TlGaSSe [P63mc], +3.6% uniaxial strain along [11-20] by SCAN0 => calculated smallest direct gap 1.500 eV
ordered Sn0.25Ge0.75Se0.5Te0.5 [R3m, #160], -0.75% uniaxial strain along [1-100] by N12 => calculated smallest direct gap 0.493 eV
AgAuPbO2 [C2/c] by PBE0 => calculated smallest direct gap 2.604 eV
ordered Mo0.75W0.25O3 [Cm, #8], +3% biaxial strain in the (001) plane, other dimensions held by GW (G0W0@HSE06) => calculated smallest direct gap 4.075 eV
ordered Mg0.4Hg0.6Se0.2S0.2Te0.6 [C222_1, #20], on the lattice of Mg2Cd3SeSTe3 by TPSSh => calculated smallest direct gap 0.935 eV
ordered Hf0.8Zr0.2S0.2Se1.8 [P3m1, #156] by rVV10 => calculated smallest direct gap 0.887 eV
Cs2Te5 (cesium telluride) [C2/m, #12] by DFT-HSE06 => calculated smallest direct gap 1.403 eV
MgAl2SnO6 (magnesium aluminum tin oxide) [P-3m1, #164] by HSE06+D3 => calculated smallest direct gap 1.652 eV, median energy of the optical transitions 12.74 eV
MgLi2SiSe4 [I-42m] by DFT-HSE06 => calculated smallest direct gap 3.487 eV, median energy of the optical transitions 7.495 eV
Ca3Ga2O6 (calcium gallium oxide) [I4/mmm, #139], +2% uniaxial strain along [100], other dimensions held by GW (G0W0@PBE) => calculated smallest direct gap 3.805 eV, median energy of the optical transitions 9.999 eV
C2H6Br2SSe [P2_1/c, #14], at 0.5 GPa by GW (G0W0@r²SCAN) => calculated smallest direct gap 4.163 eV
C10H6Cl2N2S2 [P-1, #2] by rVV10 => calculated smallest direct gap 2.242 eV
TlSeS [P2_1/c, #14], at 3 GPa by r²SCAN+D3(BJ) => calculated smallest direct gap 0.888 eV
AsFCl2 [Cm], at 2 GPa by HSE06+D3(BJ) => calculated smallest direct gap 4.349 eV, hole mass (harmonic mean over directions) 1.360 m_e
Li3La3Pd2PtSi3 [Imm2, #44] by B3LYP => calculated smallest direct gap 0.990 eV
Hg2Cd4S3Se3 [P3m1] by DFT-HSE06 => calculated smallest direct gap 0.973 eV
stannite Cu2CdSnS4, -0.5% uniaxial strain along [100] by DFT-r2SCAN => calculated smallest direct gap 0.322 eV [lab value: unstrained Cu2CdSnS4 (stannite, I-42m): band gap = 1.29 eV (direct)]
tetragonal SrHfO3 [I4/mcm], +1.5% uniaxial strain along [110] by r²SCAN0 => calculated smallest direct gap 6.753 eV [lab value: SrHfO3 (Pnma): band gap = 6.1 eV (film, spectroscopic ellipsometry)]
Rb2K2AuBr2Cl [P2/m, #10], +1.2% biaxial strain in the (001) plane by DFT-HSE06 => calculated smallest direct gap 3.755 eV, energy relative to the unstrained cell 0.547 meV/atom, mean in-plane stress, positive in tension 0.213 GPa
Zn3SeTe2 [Cc, #9] by HSE03 => calculated smallest direct gap 1.971 eV
C8H6BrN3O2 [P-1, #2], at 1 GPa by rVV10 => calculated smallest direct gap 2.789 eV
SOI2 [P2_1/c, #14], at 1 GPa by HSE06+D3(BJ) => calculated smallest direct gap 1.898 eV, hole mass (harmonic mean over directions) 0.748 m_e
Mg2CdI6 (magnesium cadmium iodide) [C2/m, #12], at 2 GPa by HSE06+D3 => calculated smallest direct gap 3.445 eV
Ag3Zn2F7 (silver zinc fluoride) [I4/mmm, #139], at 8 GPa by DFT-HSE06 => calculated smallest direct gap 3.592 eV
ScInSe2 (scandium indium selenide) [R-3m, #166] by DFT-r2SCAN => calculated smallest direct gap 0.960 eV
Li8SF6 [R-3, #148] by DFT-HSE06 => calculated smallest direct gap 6.488 eV
FrK2NbO4 (francium potassium niobium oxide) [I-42m, #121] by DFT-HSE06 => calculated smallest direct gap 5.076 eV, hole mass (harmonic mean over directions) 2.790 m_e
α-tetrathiafulvalene (C6H4S4), at 2 GPa by HLE17 => calculated smallest direct gap 1.622 eV
Y2S2Se [R-3m, #166] by CAM-B3LYP => calculated smallest direct gap 6.696 eV
orthorhombic SrZrO3 [Pnma, #62], +2.4% uniaxial strain along [100] by DFT-HSE06 => calculated smallest direct gap 5.309 eV, energy relative to the unstrained cell 5.391 meV/atom, uniaxial stress, positive in tension 5.241 GPa
CdSc2SnO6 [R3], +0.5% uniaxial strain along [0001] by r²SCANh => calculated smallest direct gap 4.118 eV, median energy of the optical transitions 9.249 eV
ordered Mg0.4Cd0.6Te [I-4m2, #119] by DFT-PBEsol => calculated smallest direct gap 1.254 eV [lab value: Mg0.4Cd0.6Te (alloy, F-43m): band gap = 2.35 eV (film, 5 K)]